Calculated properties

CrO₂ (chromium(IV) oxide) (R3m); vdW-DF-cx; shear modulus (Hill average): 63.54 GPa; Young's modulus (Hill average): 159.0 GPa; elastic constant C11: 507.0 GPa; elastic constant C12: 171.3 GPa; elastic constant C13: 13.76 GPa
In₂Os (Fddd); PET-OMAD-S (machine-learned potential); shear modulus (Hill average): 46.54 GPa; Young's modulus (Hill average): 126.4 GPa; Poisson's ratio (Hill average): 0.358; longitudinal speed of sound in a polycrystal: 4.048 km/s; transverse speed of sound in a polycrystal: 1.902 km/s; elastic Debye temperature: 242.9 K
Mn₄Nb₂GeSi (P4/mmm); PET-OMat-S (machine-learned potential); shear modulus (Hill average): 83.11 GPa; Young's modulus (Hill average): 221.2 GPa; elastic constant C11: 312.3 GPa; elastic constant C12: 156.8 GPa; elastic constant C13: 157.8 GPa; elastic constant C33: 406.9 GPa
V₅BaO₈ (P4/m); PET-MAD-S 1.6 (machine-learned potential); shear modulus (Hill average): 106.5 GPa; Young's modulus (Hill average): 269.7 GPa; elastic constant C11: 295.1 GPa; elastic constant C12: 135.3 GPa; elastic constant C13: 96.46 GPa; elastic constant C33: 513.1 GPa
GaInNi₁₂Fe₂ (I4/mmm); PET-OMat-S (machine-learned potential); shear modulus (Hill average): 79.97 GPa; Young's modulus (Hill average): 208.4 GPa; elastic constant C11: 301.1 GPa; elastic constant C12: 82.79 GPa; elastic constant C13: 145.7 GPa; elastic constant C33: 235.2 GPa
LiK₂Rb₃P₂ (R-3m); r2SCAN; shear modulus (Hill average): 8.09 GPa; Young's modulus (Hill average): 20.89 GPa; elastic constant C11: 34.33 GPa; elastic constant C12: 12.84 GPa; elastic constant C13: 3.85 GPa
TiVAs₂ (Pmc2₁); MACE-MPA-0 (machine-learned potential); shear modulus (Hill average): 45.01 GPa; Young's modulus (Hill average): 112.7 GPa; Poisson's ratio (Hill average): 0.252; longitudinal speed of sound in a polycrystal: 4.621 km/s; transverse speed of sound in a polycrystal: 2.662 km/s; elastic Debye temperature: 347.4 K
rocksalt strontium monoxide; optB88-vdW; shear modulus (Hill average): 65.03 GPa; Young's modulus (Hill average): 159.8 GPa; Poisson's ratio (Hill average): 0.229; longitudinal speed of sound in a polycrystal: 6.080 km/s; transverse speed of sound in a polycrystal: 3.606 km/s; elastic Debye temperature: 460.6 K; vs experiment: shear modulus = 58.7 GPa, Young's modulus = 143 GPa (cubic, polycrystal, 293 K, isotropic average from single-crystal data), Poisson's ratio = 0.21 (cubic, polycrystal, 293 K), longitudinal speed of sound = 5.771 km/s (rock salt, single crystal, 298 K, Hill average from single-crystal constants, ultrasonic pulse), transverse speed of sound = 3.49 km/s (240 K, Hill average of single-crystal elastic constants), Debye temperature = 446 K (rock salt, calorimetric, from very high temperature heat capacity)
ZnSc₂CSn (P4/mmm); MACE-MPA-0 (machine-learned potential); shear modulus (Hill average): 58.17 GPa; Young's modulus (Hill average): 141.8 GPa; elastic constant C11: 153.7 GPa; elastic constant C12: 41.51 GPa; elastic constant C13: 48.66 GPa; elastic constant C33: 173.1 GPa
LuOI (lutetium oxide iodide) (P4/nmm); r²SCAN+D3(BJ); shear modulus (Hill average): 25.49 GPa; Young's modulus (Hill average): 62.50 GPa; elastic constant C11: 148.8 GPa; elastic constant C12: 31.21 GPa; elastic constant C13: 10.80 GPa
Ni₄MoTi₃ (R-3m); MACE-MPA-0 (machine-learned potential); shear modulus (Hill average): 31.79 GPa; Young's modulus (Hill average): 89.53 GPa; elastic constant C11: 217.6 GPa; elastic constant C12: 149.3 GPa; elastic constant C13: 118.5 GPa; elastic constant C33: 251.4 GPa
In₂MgGeN₄ (I-42m); PET-OMat-S (machine-learned potential); shear modulus (Hill average): 66.15 GPa; Young's modulus (Hill average): 169.5 GPa; elastic constant C11: 190.3 GPa; elastic constant C12: 94.07 GPa; elastic constant C13: 106.3 GPa; elastic constant C33: 170.2 GPa
Ga₄AlCu₃Ca₂ (P-4m2); PET-OMat-S (machine-learned potential); shear modulus (Hill average): 25.53 GPa; Young's modulus (Hill average): 67.90 GPa; elastic constant C11: 91.02 GPa; elastic constant C12: 42.78 GPa; elastic constant C13: 59.87 GPa; elastic constant C33: 96.49 GPa
cubic double perovskite barium zinc tungstate; PBEsol; shear modulus (Hill average): 62.71 GPa; Young's modulus (Hill average): 164.2 GPa; elastic constant C11: 197.7 GPa; elastic constant C12: 116.1 GPa; elastic constant C44: 83.67 GPa
Ti2TaCo (I4/mmm); PET-OMat-S (machine-learned potential); shear modulus (Hill average): 48.46 GPa; Young's modulus (Hill average): 131.3 GPa; elastic constant C11: 215.5 GPa; elastic constant C12: 127.4 GPa; elastic constant C13: 124.8 GPa; elastic constant C33: 181.8 GPa
Hg4Zn2S3Te3 (P3m1); Stillinger-Weber (force field); shear modulus (Hill average): 20.06 GPa; Young's modulus (Hill average): 53.97 GPa; elastic constant C11: 84.04 GPa; elastic constant C12: 44.23 GPa; elastic constant C13: 43.15 GPa; elastic constant C33: 95.16 GPa
Sr4In2C (I41/amd); MACE-MPA-0 (machine-learned potential); shear modulus (Hill average): 20.18 GPa; Young's modulus (Hill average): 48.75 GPa; elastic constant C11: 59.81 GPa; elastic constant C12: 10.84 GPa; elastic constant C13: 15.05 GPa; elastic constant C33: 49.22 GPa
CaAgSn2 (P4/nmm), on the lattice of CaAgBi2; PET-MAD-S 1.6 (machine-learned potential); shear modulus (Hill average): 10.55 GPa; Young's modulus (Hill average): 28.37 GPa; elastic constant C11: 49.85 GPa; elastic constant C12: 33.47 GPa; elastic constant C13: 21.51 GPa; elastic constant C33: 33.62 GPa
Nb₆Co (I4/mmm); SevenNet-l3i5 (machine-learned potential); shear modulus (Hill average): 23.23 GPa; Young's modulus (Hill average): 66.75 GPa; elastic constant C11: 231.5 GPa; elastic constant C12: 145.2 GPa; elastic constant C13: 146.4 GPa; elastic constant C33: 236.4 GPa
Sn₃MgS₄ (R-3m); SevenNet-l3i5 (machine-learned potential); shear modulus (Hill average): 22.14 GPa; Young's modulus (Hill average): 58.75 GPa; elastic constant C11: 78.53 GPa; elastic constant C12: 40.68 GPa; elastic constant C13: 46.83 GPa; elastic constant C33: 84.07 GPa
Pb₅SSe₄ (Immm); SevenNet-0 (machine-learned potential); shear modulus (Hill average): 19.35 GPa; Young's modulus (Hill average): 50.49 GPa; Poisson's ratio (Hill average): 0.304; longitudinal speed of sound in a polycrystal: 2.972 km/s; transverse speed of sound in a polycrystal: 1.576 km/s; elastic Debye temperature: 169.7 K
Y4AuAsSe2 (P2/m); SevenNet-l3i5 (machine-learned potential); shear modulus (Hill average): 25.35 GPa; Young's modulus (Hill average): 66.88 GPa; Poisson's ratio (Hill average): 0.319; longitudinal speed of sound in a polycrystal: 3.846 km/s; transverse speed of sound in a polycrystal: 1.982 km/s; elastic Debye temperature: 225.2 K
CdZnCu₂Mg₄Ba₂ (P4mm); PET-OMat-S (machine-learned potential); shear modulus (Hill average): 12.83 GPa; Young's modulus (Hill average): 34.08 GPa; elastic constant C11: 42.40 GPa; elastic constant C12: 27.57 GPa; elastic constant C13: 27.79 GPa; elastic constant C33: 47.79 GPa
ZnCa₃O (Pm-3m); optB86b-vdW (remark: doubtful); shear modulus (Hill average): 36.32 GPa; Young's modulus (Hill average): 88.10 GPa; elastic constant C11: 90.70 GPa; elastic constant C12: 31.36 GPa; Poisson's ratio (Hill average): 0.213; longitudinal speed of sound in a polycrystal: 5.701 km/s